Computed values

compound  symmetry  case  functional  remark  result  experiment
Ca3CdO4  Cmmm  -  r2SCAN  -  total magnetic moment per atom 0.00 μB/atom  -
Ta2O3(TeO3)2  P21/c  -  G₀W₀@HSE06  -  minimum direct G0W0 band gap (HSE06 starting point) 5.61 eV; minimum direct gap minus fundamental gap (G0W0 on HSE06) 0.00 eV  -
Li4AgF5  C2/m  -  r2SCAN  -  compression modulus 58 GPa  -
CuMnCl3  C2/c  -  r2SCAN+U  -  E_f -1.25 eV atom⁻¹  -
2H-MoTe2  P63/mmc  -  HSE06  -  calculated minimum direct band gap 1.41 eV  smallest direct gap 1.06 eV (roughly, as the A exciton's energy, at an unstated temperature, by spectroscopic ellipsometry, on exfoliated multilayer flakes)
Na3InCl6  P-31c  -  HSE06  -  calculated bandgap 5.38 eV  -
MgSnO3  Pm-3m  (210) surface  r2SCAN  -  surface formation energy 0.30 J/m2  -
LiBC  P63/mmc  -  G0W0 with the Wannier-Mott model (from r2SCAN)  with the binding by the Wannier-Mott model  lowest zero-momentum exciton energy EX (G0W0/BSE) 2.05 eV  -
Ga2S3  R-3c  (10-14) surface plane  r2SCAN  -  ionization energy 6.47 eV  -
Zn2GaCr3Se8  R-3m  -  HSE06  -  total magnetic moment per atom 0.00 μB/atom  -
La2Ni4GeP3  P4mm  -  r2SCAN  -  E_f -0.98 eV atom⁻¹  -
γ2-Cr5Al8  -  (21-31) surface plane  r2SCAN  -  surface formation energy 1.59 J/m2  -